DFT results

With SCAN, we obtain for calcite-type VBO3 (R-3c) a formation energy from the elements of -2.69 eV atom⁻¹. With DD-RSH-CAM, we obtain for cubic AlP (structure from r2SCAN relaxation) a calculated band-gap energy of 2.51 eV. Experiment gives AlP (F-43m) a band gap of 2.45 eV (300 K). With DFT-LDA, we obtain for molybdite (MoO$_{3}$) a highest Γ-point phonon frequency including LO-TO splitting of 1048 cm^-1. Calculations on spinel LiTi$_{2}$O$_{4}$ (Fd-3m) with r²SCAN+D3 yield a magnetic moment per atom of 0.08 μB per atom. With GGA-PBEsol, we obtain for fcc Ir a single-crystal elastic constant C33 of 647 GPa, a single-crystal elastic constant C44 of 284 GPa and a single-crystal elastic constant C66 of 284 GPa. Measurements on it find a C44 of 270 GPa (0 K). Calculations on zinc-blende GaSb (F-43m) with HSE06 hybrid DFT yield a lattice parameter along the a axis of 6.140 Å. Experimentally, it has a = 6.09 Å (single crystal, 300 K). With GGA-PBEsol, we obtain for Fe2BP3O12 (P63/m) a formation energy from the elements of -2.01 eV atom⁻¹. With G0W0 from r²SCAN, we obtain for Li2PbGeS4 (I-42m) (on the r2SCAN structure) a calculated band-gap energy of 3.53 eV. When it is measured, the band gap is 2.41 eV (tetragonal). Calculations on anatase TiO2 (I41/amd) with revPBE+D3 (remark: the highest polar mode's) yield a frequency of the q = 0 transverse optical mode of 421 cm^-1. Calculations on Zr$_{2}$InC MAX phase with r2SCAN meta-GGA yield a bulk elastic modulus of 127 GPa. Experimentally, it has a bulk modulus of 127 GPa (211 MAX phase, hexagonal, powder, high-pressure XRD in DAC). With r2SCAN meta-GGA, we obtain for rutile MgF$_{2}$ (P4$_{2}$/mnm) (remark: the highest polar mode's) a frequency of the q = 0 transverse optical mode of 462 cm^-1. Calculations on rock salt EuS (Fm-3m) with B3LYP yield a single-crystal elastic constant C33 of 110 GPa, a single-crystal elastic constant C44 of 28.5 GPa and a single-crystal elastic constant C66 of 28.5 GPa. Measurements on it find a C44 of 27.3 GPa (cubic, 77 K).